First-principles data

| Crystal | Symmetry | Case | Theory | Remark | Result | expt. |
|---|---|---|---|---|---|---|
| MgCd₄O₅ | I-4 | uniaxially strained by -0.75% along [001] | hybrid DFT (HSE06) | without LO-TO splitting | ω_max(Γ) 509 cm⁻¹ | - |
| MoW₃ | Immm | - | DFT (PBEsol) | - | volume 15.6 A^3/atom | - |
| BaCaOS | P6₃mc | - | hybrid DFT (HSE06) | - | lowest zone-center optical phonon frequency (negative if imaginary) 48.58 cm⁻¹ | - |
| Ca₃Sc₄O₉ | R3 | keeping the Sr₃Sc₄O₉ lattice | hybrid DFT (HSE06) | - | computed direct gap Eg,dir 5.542 eV | - |
| CaYCu2Ge2 | P-3m1 | - | SG4 | - | volume 19.0 A^3/atom | - |
| CaAuP | Cmcm | - | BEEF-vdW | - | volume 21.7 A^3/atom | CaAuP (P63/mmc): volume = 20.47 Å³/atom (diffraction) |
| Al₄P₂AsSb | P3m1 | - | DFT (PBEsol) | - | volume 23.0 A^3/atom | - |
| As₄Se₃ | R-3m | pressure: 4.5 GPa | HSE06+D3(BJ) | - | computed energy gap 0.00 eV | - |
| SnTaNbS₅O | Cm | - | DFT (PBEsol) | doubtful: the cell and its end members may not have kept one structure | ΔH_mix relative to SnTaNbO₆ (Cm) and SnTaNbS₆ (Cm) 11.84 meV per atom | - |
| MgPt₂In | Fm-3m | - | DFT (r2SCAN) | - | DOS within ~0.2 eV of EF 0.374 states/eV per atom; mean Fermi speed 9.566 10⁵ m/s | - |
| IrPd₂NiGe₂ | P-4m2 | - | MS2 | - | DOS within ~0.2 eV of EF 0.346 states/eV per atom | - |
| GaAl2NP2 | P3m1 | -0.5% biaxial strain in the (0001) plane | hybrid DFT (HSE06) | doubtful: the cell may not be fully relaxed | computed energy gap 0.83 eV | - |